Calculated properties

[DFT (PBE)] ordered Sn0.5Ge0.5Se in R3m, (11-20) facet, 4.1 Å film: VBM depth below vacuum = 4.8 eV
[HSE06@PBE] rh-indium sesquioxide, (10-11) facet, 6.9 Å film: CBM depth below vacuum = 6.2 eV; vs measured: In2O3 (Ia-3): electron affinity 4.3 eV
[DFT (PBEsol)] ordered Hf0.5Zr0.5C in P4/nmm, Vac_C⁰ defect (next to 5 Hf and 1 Zr), 32-atom cell, from the pure elements: energy of formation = 1.4 eV
[DFT (PBEsol)] Ag2Li2SO in Immm: hole eff. mass (directional harmonic avg.) = 0.926 mₑ
[DFT (PBE)] Mg-Au compound Mg3Au in P-3c1: volume = 20 Å3/atom; vs measured: volume 19.96 Å³/atom (diffraction)
[DFT (PBEsol)] PdPb2 in I4/mcm, (101) surface, 8.9 Å film: average nearest-neighbor distance ⟨dNN⟩ = 2.829 angstrom, separation of the film's two opposite outermost atomic planes = 7.237 angstrom, minimum interatomic distance = 2.743 angstrom
[HSE06@PBE] wurtzite CdS in P63mc: theoretical width of the largest electronic gap close to EF = 2.063 eV, theoretical energy gap between occupied and unoccupied states = 2.063 eV; vs measured: band gap 2.42 eV (bulk)
[r2SCAN+D4] anti-CdCl2-type cesium monoxide, (11-20) facet, 8.3 Å film: VBM depth below vacuum = 2.0 eV
[PET-OMAD-S (machine-learned potential)] Zn-Ag compound ZnAg3 in P6_3/mmc: formation energy = 0.0 eV atom⁻¹
[DFT (PBEsol)] MgFeClBr3, sheet: work function φ = 5.2 eV
[DFT-LDA] BiSb3Te6 in R3m: theoretical energy gap between occupied and unoccupied states = 0.071 eV
[CHGNet 0.3.0 (machine-learned potential)] rutile hafnium dioxide: volume = 13 Å3/atom; vs measured: HfO2 (P21/c): volume 11.53 Å³/atom (diffraction)
[mBJ] zinc-blende BeSe in F-43m, neutral H interstitial, 54-atom cell: theoretical width of the largest electronic gap close to EF = 1.473 eV, theoretical energy gap between occupied and unoccupied states = 0.855 eV; vs measured: undoped BeSe (adamantine, F-43m): band gap 4.3 eV (300 K)
[vdW-DF-cx] L12 FeNi3 in Pm-3m: magnetic moment = 1.2 μB/atom; vs measured: saturation moment per atom 1.183 μB (magnetic induction)
[DFT-LDA] Rh-Co-Ni-Al compound RhCo2NiAl4 in P4/mmm: theoretical bandgap energy = 0.0 eV
[DFT (PBEsol)] Cr2AlB2 in Cmmm, Ga substituting for Al, under +1% of biaxial strain in the (100) plane (on the ordered crystal's own axes), 1 in 5: electronic DOS in a window of about ±0.4 eV centered on the Fermi energy = 0.539 states/eV per atom